DFT results

formula	symmetry	system	experiment	functional	remark	result
BaTl2Se2O8	R-3m	-	-	DD-r²SCANH	-	calculated Eg^dir 7.074 eV
NaNCO	R3m, no. 160	-	-	DD-RSH-CAM	-	calculated Eg^dir 9.132 eV
NaBa2O6At	Fm-3m, no. 225	-	-	DSH	-	calculated Eg^dir 4.470 eV
LiNbO3-type magnesium titanate	R3c, no. 161	(0001) in-plane biaxial strain of -1%	unstrained MgTiO3 (R-3): band gap = 3.7 eV (298 K)	HLE16	-	calculated Eg^dir 3.428 eV
cubic perovskite potassium tantalate	-	-	smallest direct gap = 4.35 eV (single crystal, spectroscopic ellipsometry)	SCAN+rVV10	-	calculated Eg^dir 3.193 eV
cesium rubidium copper antimonide Cs4RbCuSb2	R-3m, no. 166	[1-100] axis strained uniaxially by -1%	-	B3LYP	-	calculated Eg^dir 1.904 eV
Sc2Si4O11	P-1	-	-	GW (G0W0@HSE06)	-	calculated Eg^dir 7.696 eV
Mg3Cd3S4Se2	P3m1, no. 156	+3% biaxial strain in (0001), no Poisson relaxation	-	GLLB-SC	-	calculated Eg^dir 2.639 eV
AgCuBi2O2S2	P-4m2	-	-	GW (G0W0@r²SCAN)	-	calculated Eg^dir 1.290 eV; median of the optical transition energies 4.924 eV
Si2CN4	Aea2, no. 41	-	-	hybrid DFT (HSE06)	-	calculated Eg^dir 5.874 eV
Sc2STe2	R-3m	+1.6% biaxial strain in the (0001) plane, other dimensions held	-	hybrid DFT (HSE06)	-	calculated Eg^dir 1.714 eV
ZnInAsSe	R3m, no. 160	(0001) in-plane biaxial strain of +3%	-	DFT-PBEsol	doubtful: the gap is so narrow that the bands may be crossed or inverted	calculated Eg^dir 0.090 eV